CoMn3Te4 [P-3m1]
functional: PBE
remark: not the ground state
magnetic moment per atom: 1.64 Bohr magnetons per atom

TaVSe5 [I4mm], at 4.5 GPa
functional: PBE
mean atomic volume: 33.3 Å³/atom

NiAs-type ScTe [P63/mmc], biaxially strained by +3% in the (0001) plane
functional: SCAN
remark: doubtful
average Fermi velocity: 3.773 10⁵ m/s

Fe2PtPd2Ni3 [Pmm2]
functional: PET-OMat-S (machine-learned potential)
remark: without LO-TO splitting
highest optical phonon frequency at Γ: 244 cm^-1

monoclinic ordered MnGeSe1.5Te0.5 [Pm]
functional: LDA (VWN)
average DOS within approximately ±0.2 eV of the Fermi level: 0.321 states/eV per atom
spin polarisation of the electronic states near the Fermi level: -12.49 %
largest local spin magnetic moment μ_spin: 4.214 Bohr magnetons

rhombohedral Ge2Si2C [R3m], under biaxial strain of -3% in the (0001) plane, other dimensions fixed
functional: optB86b-vdW
average DOS within approximately ±0.2 eV of the Fermi level: 0.202 states/eV per atom

HgCr2S4 [Fd-3m]
functional: PBEsol
magnetic moment per atom: 0.86 Bohr magnetons per atom
expt.: saturation moment per atom = 0.8571 μB (2 K, SQUID magnetometry)

tetragonal InAl2As3 [I-4m2]
functional: LDA
bulk modulus K: 71 GPa

rhombohedral CdGeSeTe [R3m]
functional: MACE-MPA-0 (machine-learned potential)
remark: without LO-TO splitting
highest optical phonon frequency at Γ: 156 cm^-1

inverse perovskite Ba3PbO [Pm-3m], biaxially strained by -0.8% in the (001) plane
functional: PBEsol
calculated density: 6.637 g cm⁻³
mean nearest-neighbor separation: 2.927 Å
smallest first-neighbour distance of lead: 3.814 Å
first-shell Pb bond distance (max.): 3.838 Å
out-of-plane strain normal to (001): 0.470 %

monoclinic As2Te3 [C2/m]
functional: PET-MAD-S 1.6+D3(BJ) (machine-learned potential)
remark: without LO-TO splitting
highest optical phonon frequency at Γ: 200 cm^-1
expt.: highest zone-centre phonon = 200 cm⁻¹ (alpha, monoclinic, powder, 300 K, Raman spectroscopy)

tetragonal KLiPbN2 [P-4m2]
functional: PBE
G_VRH: 18.15 GPa
E_Hill: 47.55 GPa
elastic stiffness constant C11: 90.28 GPa
elastic stiffness constant C12: 28.73 GPa
elastic stiffness constant C13: 18.56 GPa
elastic stiffness constant C33: 68.14 GPa

Sr2ZrTiO6 [I4/m]
functional: rigid-ion Morse (force field)
mean atomic volume: 13.1 Å³/atom

PbCl2, freestanding sheet
functional: LDA
EA: 4.54 eV

orthorhombic SnGeSiCO8 [Imm2]
functional: RPBE
calculated Eg: 2.22 eV

orthorhombic PtNiSi2 [Pmc21], -4.5% strain applied along the [001] axis
functional: PBE
average DOS within approximately ±0.2 eV of the Fermi level: 0.274 states/eV per atom
elastic strain energy: 20.99 meV atom⁻¹
uniaxial stress (tension positive): -10.74 GPa

trigonal Ag2CuAl [P3m1], +0.8% strain applied along the [11-20] axis
functional: EAM (force field)
mean atomic volume: 15.9 Å³/atom

tetragonal LiInO2, biaxially strained by +2.4% in the (100) plane
functional: PBEsol
remark: without LO-TO splitting
highest optical phonon frequency at Γ: 593 cm^-1

LiCaGa [P-6m2], -2.4% biaxial strain in the (0001) plane
functional: r2SCAN
remark: doubtful
average DOS within approximately ±0.2 eV of the Fermi level: 0.854 states/eV per atom
elastic strain energy: 7.470 meV atom⁻¹

tetragonal MnFeCo6 [P4/mmm], biaxially strained by +2.4% in the (100) plane
functional: PBEsol
remark: doubtful
spin polarisation of the electronic states near the Fermi level: -11.35 %

GaInN2 [R-3m], -3.6% biaxial strain in the (0001) plane
functional: PBEsol
out-of-plane strain normal to (0001): 1.736 %

monoclinic ScAlNb2O8 [Cm]
functional: MACE-MPA-0 (machine-learned potential)
ΔEf: -3.05 eV/atom

monoclinic Hg3S2Se [C2]
functional: HSE06@PBE
calculated Eg: 1.58 eV

orthorhombic Ti3NbSi8 [C222]
functional: optB86b-vdW
ΔEf: -0.57 eV/atom

Zn3SSe2 [I-4m2]
functional: PBE
remark: without LO-TO splitting
highest optical phonon frequency at Γ: 283 cm^-1

α-quartz SiO2 [P3221]
functional: rev-vdW-DF2
relative energy vs. the P3121 polymorph: 0.00 meV atom⁻¹

monoclinic ordered AgAsS1.5Te1.5 [Cm]
functional: PBE
average DOS within approximately ±0.2 eV of the Fermi level: 0.357 states/eV per atom

rhombohedral PtNi3Pb4 [R3m]
functional: MACE-MPA-0 (machine-learned potential)
remark: without LO-TO splitting
highest optical phonon frequency at Γ: 148 cm^-1

TiRh2CuAl8 [Cmmm]
functional: PET-OMAD-S (machine-learned potential)
min. optical phonon freq. at Γ (imag. as negative): -35.09 cm^-1

monoclinic Ti7IrSi8 [Pm]
functional: MACE-MPA-0 (machine-learned potential)
min. optical phonon freq. at Γ (imag. as negative): 57.90 cm^-1

hexagonal GaInO3 [P63/mmc]
functional: PBE
min. optical phonon freq. at Γ (imag. as negative): 80.99 cm^-1

monoclinic TiMo3N4 [P2/m], biaxially strained by +1.6% in the (001) plane
functional: r2SCAN
first-shell Mo bond distance (max.): 2.209 Å
out-of-plane strain normal to (001): -0.780 %